Simulation summary

formula	symmetry	case	method	result	observed
FeCaO2Br	#63	-	r2SCAN+rVV10	magnetic moment per atom 0.0 Bohr magnetons per atom	-
Al(OH)2F	P21/c	-	r2SCAN+rVV10	volume 8 Å^3/atom	-
Y-Rh-Tl compound YRhTl5	#123	-	r²SCAN	volume 25 Å^3/atom	-
cesium thallium fluoride (CsTlF2)	#166	-	HSE06	theoretical smallest direct band-gap energy Eg,dir 4.91 eV	-
sodium beryllium antimonide (NaBeSb)	#194	-	r²SCAN	r2SCAN electronic dielectric constant 8.64	-
half-Heusler RuMnSb	-	-	r²SCAN	crystallographic density Dx 8.22 g cm⁻³; energy relative to competing phases 60 meV/atom; cohesive energy of the solid 4.20 eV per atom; density of states at the Fermi level 0.50 per eV per atom	-
barium strontium molybdenum oxide (BaSrMo2O6)	#123	-	r²SCAN	crystallographic density Dx 6.56 g cm⁻³; cohesive energy of the solid 5.85 eV per atom; density of states at the Fermi level 0.34 per eV per atom	-
yttrium molybdenum carbide (YMo4C4)	#87	spin-unpolarized	r²SCAN	modulus of rigidity 93 GPa; Young modulus 243 GPa	-
Mg4Ni3O7H2F2	#156	-	r2SCAN+U	ΔEf -2.2 eV per atom	-
potassium copper niobium selenide (KCu2NbSe4)	#40	-	r2SCAN+rVV10	volume 25 Å^3/atom	volume 25.42 Å³/atom (diffraction)
rubidium sodium osmium oxide (Rb2NaOsO6)	#99	-	r²SCAN	volume 16 Å^3/atom	-
rubidium ruthenium bromide (RbRuBr3)	#221	spin-unpolarized	r2SCAN+rVV10	crystallographic density Dx 5.24 g cm⁻³; cohesive energy of the solid 3.13 eV per atom; density of states at the Fermi level 1.139 per eV per atom	-
sodium tantalum selenide (NaTa2Se6)	#12	-	r²SCAN	magnetic moment per atom 0.0 Bohr magnetons per atom	-
CaSiF6 (calcium hexafluorosilicate)	#166	-	HSE06	magnetic moment per atom 0.0 Bohr magnetons per atom	-
cesium lithium manganese oxide (CsLiMnO3)	#51	-	r2SCAN+U	magnetic moment per atom 0.0 Bohr magnetons per atom	-
rubidium nickel oxide (RbNi4O6)	#166	-	r2SCAN+rVV10	magnetic moment per atom 0.1 Bohr magnetons per atom	-
sodium calcium yttrium fluoride (NaCaY2F9)	#147	-	r2SCAN0	theoretical energy band gap 11.6 eV	-
MnV2F6	P42/mnm	-	r2SCAN+U	maximum magnetic moment on an individual atom 4.26 μ_B; magnetic polarization J 0.10 T; energy change from FM to the most stable non-FM ordering -6 meV per magnetic atom	-
K2Mn3S4	Cm	-	r²SCAN	crystallographic density Dx 2.99 g cm⁻³; energy relative to competing phases 26 meV/atom; cohesive energy of the solid 3.85 eV per atom	K2Mn3S4 (orthorhombic): density 2.85 g/cm³ (single crystal, pycnometry)
GdPt	Cmcm	-	r²SCAN	maximum magnetic moment on an individual atom 7.11 μ_B; magnetic polarization J 1.90 T; magnitude of the spin polarisation P at the Fermi energy 13 %; energy change from FM to the most stable non-FM ordering 12 meV per magnetic atom	GdPt (Pnma): net moment 3.35 μB/atom (at 4.2 K, from the spontaneous magnetisation)
ScHSe	#187	-	r²SCAN	crystallographic density Dx 4.98 g cm⁻³; energy relative to competing phases -52 meV/atom; cohesive energy of the solid 4.38 eV per atom	-
nickel iron selenide (Ni3Fe3Se8)	#166	-	r²SCAN	ΔEf -0.4 eV per atom	-
potassium rhenium hydride (K3ReH6)	#225	-	r2SCAN+rVV10	magnetic moment per atom 0.0 Bohr magnetons per atom	-
MgSiAsP	I212121	gap: HSE06, wavelength: 589, thickness: 500	an independent-particle absorption spectrum (r2SCAN+rVV10, shifted to HSE06's gap)	theoretical energy of the absorption threshold above the fundamental gap 0.84 eV; polarization anisotropy of the absorption onset 0.15 eV; α(589 nm) 0.02 per μm; maximum theoretical power conversion efficiency (PCE) of a solar absorber layer 500 nm thick 6.5 %; refractive index n (λ = 589 nm) 3.14; double refraction for 589 nm light 0.067	-
KMnBr3	Pnma	-	r²SCAN	volume 29 Å^3/atom	-
LiBe2BO3F2	#4	-	HSE06	theoretical smallest direct band-gap energy Eg,dir 7.98 eV	-
TiO(OH)	R3m	-	r²SCAN	crystallographic density Dx 3.56 g cm⁻³; energy relative to competing phases 172 meV/atom; cohesive energy of the solid 5.50 eV per atom; density of states at the Fermi level 0.09 per eV per atom	-
gallium aluminum fluoride (GaAlF4)	#63	-	r²SCAN	volume 15 Å^3/atom	-
Nb3O7	I-4m2	-	r²SCAN	crystallographic density Dx 4.75 g cm⁻³; energy relative to competing phases 37 meV/atom; cohesive energy of the solid 6.75 eV per atom; density of states at the Fermi level 0.29 per eV per atom	-
lithium magnesium gallium oxide (LiMg6GaO8)	#123	-	HSE06	magnetic moment per atom 0.0 Bohr magnetons per atom	-
tin tungsten oxide (SnWO3)	#2	-	r2SCAN+rVV10	magnetic moment per atom 0.0 Bohr magnetons per atom	-
Ga3O3N	#166	-	r2SCANh	ΔEf -1.7 eV per atom	-